Simulation summary

Task: estimate the PBE+D3(BJ) result for a sheet of InGa5Te6 (Cm) (2 layers).
Answer: ionization potential (IP) 4.89 eV

Task: estimate the HSE06 hybrid DFT result for the (11-20) surface of ordered In0.5Al0.5Sb (P3m1) (film thickness 9.1 Å).
Answer: ionization potential (IP) 5.27 eV

Task: estimate the DFT (PBEsol) result for the (001) surface of monoclinic zinc tungsten oxide (film thickness 9.8 Å).
Answer: ionization potential (IP) 7.80 eV

Task: estimate the r2SCAN meta-GGA result for the (11-20) surface of Li2TaSbO6 (R-3) (film thickness 7.8 Å).
Answer: ionization potential (IP) 7.48 eV

Task: estimate the DFT (PBEsol) result for the (010) surface of ordered Ga0.5Al1.5S3 (Cm) (film thickness 7.2 Å).
Answer: ionization potential (IP) 5.87 eV

Q: What does HSE06@PBE give for the (100) surface of ordered PbS0.5Se0.5 (P4/nmm) (film thickness 4.3 Å)?
A: The ionization potential (IP) is 5.26 eV.

Task: estimate the revPBE+D3(BJ) result for a sheet of Si2CO2 (I-4m2) (3 layers).
Answer: ionization potential (IP) 7.07 eV

Q: What does r2SCAN meta-GGA give for the (11-20) surface of Hg2ZnS2Se (P3m1) (film thickness 8.3 Å)?
A: The ionization potential (IP) is 5.86 eV.

Q: What does HSE06@PBE give for a 2D sheet of Janus SnSSe (P3m1) (2-layer slab) (remark: doubtful)?
A: The ionization potential (IP) is 6.83 eV.

Task: estimate the WC result for the (11-20) surface of Ga2AlP3 (P3m1) (7.8 Å film).
Answer: ionization potential (IP) 5.37 eV

Q: What does DFT (PBE) give for the (100) surface of tetragonal zirconium(IV) oxide (film thickness 5.4 Å)?
A: The ionization potential (IP) is 4.93 eV.

Q: What does DFT (PBE) give for the (001) surface of orthorhombic barium diiodide (film thickness 16.3 Å)?
A: The ionization potential (IP) is 5.95 eV.

Q: What does HSE06@PBE give for a sheet of BiSbSeTe2 (R3m) (1 layer) (remark: doubtful)?
A: The ionization potential (IP) is 5.39 eV.

Q: What does HSE06@PBE give for a 2D sheet of WSSe (P-3m1) (3-layer slab) (remark: doubtful)?
A: The ionization potential (IP) is 5.23 eV.

Task: estimate the HSE06@PBE result for a 2D sheet of ZrSnSSe3 (Cm) (1L).
Answer: ionization potential (IP) 6.45 eV

Q: What does r2SCAN meta-GGA give for the (11-20) surface of ordered InP0.5Sb0.5 (R3m) (film thickness 8.8 Å)?
A: The ionization potential (IP) is 5.06 eV.

Q: What does DFT (PBE) give for the (11-20) surface of ordered SnS0.4Se0.6 (R-3m) (film thickness 4.2 Å)?
A: The ionization potential (IP) is 4.85 eV.

Task: estimate the LAK result for the (11-20) surface of NaBiSeTe (R3m) (film thickness 8.7 Å).
Answer: ionization potential (IP) 5.05 eV

Task: estimate the HSE06@PBE result for the (11-20) surface of Si3Ge2Sn (P3m1) (4.0 Å layer with hydrogen surface passivation).
Answer: ionization potential (IP) 5.38 eV

Task: estimate the DFT (PBE) result for the (10-10) surface of scandium indium aluminum nitride (ScIn2Al3N6) (P31m) (film thickness 14.8 Å).
Answer: ionization potential (IP) 5.36 eV

Task: estimate the DFT (PBEsol) result for the (010) surface of In4AlP4Sb (Cm) (4.2 Å film).
Answer: ionization potential (IP) 5.34 eV

Task: estimate the DFT (PBE) result for the (0001) surface of Sn (P63/mmc) (3.8 Å film, hydrogen-capped).
Answer: ionization potential (IP) 4.98 eV

Task: estimate the optB86b-vdW result for a 2D sheet of ordered In0.75Ga0.25Se0.75S0.25.
Answer: ionization potential (IP) 6.10 eV

Task: estimate the DFT (PBEsol) result for the (11-20) surface of BeCdZnSe3 (P3m1) (4.0 Å film).
Answer: ionization potential (IP) 6.01 eV

Task: estimate the DFT (PBEsol) result for the (100) surface of ordered SrZr0.5Ti0.5O3 (I4/m) (film thickness 5.6 Å).
Answer: ionization potential (IP) 5.44 eV

Task: estimate the HSE06 hybrid DFT result for a sheet of In3Al2GaSe3Te3 (remark: doubtful).
Answer: ionization potential (IP) 5.26 eV

Q: What does HSE06@PBE give for the (100) surface of ZnAs (Pbca) (8.6 Å film)?
A: The ionization potential (IP) is 5.41 eV.

Task: estimate the DFT (PBEsol) result for the (11-20) surface of scandium mercury gallium oxide (ScHgGaO4) (R3m) (film thickness 5.0 Å).
Answer: ionization potential (IP) 6.76 eV

Task: estimate the HSE06 hybrid DFT result for the (110) surface of half-Heusler LiCdAs (F-43m) (6.7 Å film).
Answer: ionization potential (IP) 4.71 eV

Q: What does PBEsol+D3 give for the (010) surface of ordered Sn0.5Si0.5O2 (Cmmm) (film thickness 6.5 Å)?
A: The ionization potential (IP) is 7.57 eV.

Task: estimate the DFT (PBE) result for the (11-20) surface of Sn2SbCl (R-3m) (film thickness 4.5 Å).
Answer: ionization potential (IP) 4.39 eV

Task: estimate the HSE06 hybrid DFT result for the (10-10) surface of wurtzite zinc monoxide (film thickness 11.4 Å).
Answer: ionization potential (IP) 6.94 eV
Measurements on it find an ionisation energy of 7.82 eV ((10-10) face).